DFT results

When Au2ZnGeTe4 (I-4) is calculated with HSE06, the average volume per atom is 29.9 Å³ per atom. When ordered AlAs0.4P0.6 (No. 160) ((0001) biaxial strain, ε = -1.5%) is calculated with HSE06, the average volume per atom is 21.0 Å³ per atom. We ran PBEsol on AlGaHgS3Se (No. 1) ((010) biaxial strain, ε = -3%) and found that its average volume per atom is 22.1 Å³ per atom. We ran r2SCAN on SrAgBi (P-6m2) and found that its average volume per atom is 31.1 Å³ per atom. When SrAgBi (P63/mmc) is measured, the volume is 29.10 Å³/atom (diffraction).